First-principles data

rock-salt RbCl [Fm-3m] by GGA-PBEsol => bulk modulus 17 GPa; vs lab value: bulk modulus = 18.7 GPa (4.2 K)
Al₅Si [#189] by r2SCAN meta-GGA => mean atomic volume 15.6 Å³/atom
GaB₄As₂P₂Sb [#1] by r2SCAN meta-GGA => formation energy per atom -0.12 eV atom⁻¹
BaLaTe₂ [#166], +2% (0001) biaxial strain by SevenNet-0 (machine-learned potential) => strain energy 3.458 meV/atom, average of the two in-plane principal stresses (tension taken as positive) 0.712 GPa
Cd3HgSe2STe [Cm] by SG4 (remark: doubtful: the gap is so narrow that the bands may be crossed or inverted) => computed band gap Eg 0.02 eV
Li₂Ag₂SeS [#6] by MS1 => E_mix (ref. LiAgS and LiAgSe, both Pmn21) 2.735 meV/atom
Ti₃Al₂ [#166] by PET-OMat-S (machine-learned potential) => formation energy per atom -0.30 eV atom⁻¹
SrPdPt₂O₆ [#65], +4.5% biaxial strain parallel to (100), zero out-of-plane strain by HSE06 hybrid DFT => frequency of the lowest Γ-point optical mode (negative values denote imaginary frequencies) 105.8 cm-1
RbKZn₂P₂ [#164] by r2SCAN+rVV10 (remark: doubtful) => me* 0.45 m_e
AuCuBr₆ [#148] by GGA-PBEsol => mean atomic volume 26.0 Å³/atom
GaBi₃Se₃Te₃ [#6] by HSE06 hybrid DFT => computed band gap Eg 0.63 eV
In₃Ga₃SeS₂Te₃ [#1] by HSE06+D3 => E_mix (ref. InGaSeTe and InGaSTe, both Cm) -0.260 meV/atom
La₃Y₂LuSb₃Bi₃ [#8] by r2SCAN meta-GGA => density of states N(E) averaged over approximately EF ± 0.4 eV 0.125 states/eV per atom, highest phonon frequency at q = 0 for the cell used in the calculation 158.9 cm-1, E_mix (ref. LaYSbBi and LaLuSbBi, both R3m) 1.141 meV/atom
Ga₃NP₂ [#21] by GGA-PBEsol => mean atomic volume 16.8 Å³/atom
HfRuBr₆ [#162] by vdW-DF => GH 6.55 GPa, polycrystalline Young's modulus (Hill) 16.48 GPa, elastic tensor component C11 15.94 GPa, elastic tensor component C12 4.55 GPa, elastic tensor component C13 5.47 GPa, elastic tensor component C33 53.56 GPa
ScNbCo₄ [#216], +2% biaxial strain parallel to (110), zero out-of-plane strain by r2SCAN meta-GGA (remark: without LO-TO splitting) => highest Γ-point phonon frequency 312 cm-1
NaLi2BiI6 [R3] by HSE06 hybrid DFT => formation energy per atom -1.08 eV atom⁻¹
CdBe₃S₄ [#160], 0.5 GPa by SevenNet-0 (machine-learned potential) (remark: without LO-TO splitting) => highest Γ-point phonon frequency 639 cm-1
scandium oxychloride [#59] by r2SCAN+rVV10 => mean atomic volume 18.4 Å³/atom
Cu₃AsSe₄ [#215] by TM => density of states N(E) averaged over approximately EF ± 0.2 eV 0.366 states/eV per atom
SiGe [#146], 2.5 GPa by MACE-MPA-0 (machine-learned potential) => mean atomic volume 19.2 Å³/atom
ZrZnAl2 [P4/mmm], at 1.5 GPa by LDA+SOC => density of states N(E) averaged over approximately EF ± 0.2 eV 0.244 states/eV per atom, average band velocity magnitude at EF 8.297 10⁵ m/s
CrSiTe3 [R-3], +2.4% uniaxial strain along [1-100] by r2SCAN+D3(BJ) => unit-cell parameter a 6.911 angstrom, unit-cell parameter c 20.63 angstrom, density 5.486 g cm⁻³, ⟨dNN⟩ 2.525 angstrom, shortest Si–neighbor distance in the first coordination shell 2.269 angstrom, maximum first-shell Si–neighbour separation r_max 2.531 angstrom; vs lab value: unstrained CrSiTe3 (hexagonal, R-3): a = 6.758 Å, density = 5.621 g/cm³ (calculated from X-ray cell)
Al₃GaPNAs₂ [#38] by PET-OMAD-S (machine-learned potential) => highest phonon frequency at q = 0 for the cell used in the calculation 591.7 cm-1, E_mix (ref. Al₃GaN₂As₂ and Al₃GaP₂As₂, both Amm2) 81.17 meV/atom